UAl3 [Pm-3m] by LAK → atomic volume 20.1 Å³ per atom [expt.: volume = 19.23 Å³/atom (diffraction)]
Ni2ZrAl [Fm-3m] by BLYP → atomic volume 14.9 Å³ per atom
spinel Ni3S4 by DFT (r2SCAN) → atomic volume 14.9 Å³ per atom [expt.: volume = 15.10 Å³/atom (diffraction)]
hexagonal Laves phase TaFe2 by optB86b-vdW → atomic volume 12.5 Å³ per atom